HfSSe [P3m1] was studied in PBE+D3(BJ), where its volume equals 22.9 Å³ per atom.
Within MACE-MPA-0 (machine-learned potential), Hf2ZrW3N6 [P3, no. 143] is found to have a volume of 11.6 Å³ per atom.
ScSnGeSbSe5 [P3m1] was studied in rev-vdW-DF2, where its volume equals 25.8 Å³ per atom.
Within DFT-PBEsol, IrPdGe2 [Pmc2_1, no. 26] is found to have a volume of 15.6 Å³ per atom.
ordered Hf0.5Zr0.5O2 [Pban, no. 50] was studied in DFT-PBEsol, where its volume equals 10.9 Å³ per atom.
Within DFT-r2SCAN, TaW2C3 [Pm, no. 6] is found to have a volume of 10.8 Å³ per atom.
PdSbSe [P213] was studied in DFT-r2SCAN, where its volume equals 21.7 Å³ per atom. Experimentally, PdSbSe (P213) has a volume of 21.08 Å³/atom (diffraction).
Within PBE+D3(BJ), SnPtS4 [P2/m, no. 10] is found to have a volume of 20.0 Å³ per atom.
Within optB88-vdW, HfGeTi2O8 [P3, no. 143] is found to have a volume of 24.7 Å³ per atom.
Within MACE-MPA-0+D3(BJ) (machine-learned potential), Sb2Se3 [Pnma, no. 62] is found to have a volume of 27.4 Å³ per atom. Measurements on it find a volume of 26.92 Å³/atom (diffraction).
Within EAM (force field), delta-Ni2Al3 [P-3m1] is found to have a volume of 15.7 Å³ per atom.
Within DFT (LDA), CaFeCoP2 [I-4m2, no. 119] is found to have a volume of 13.3 Å³ per atom.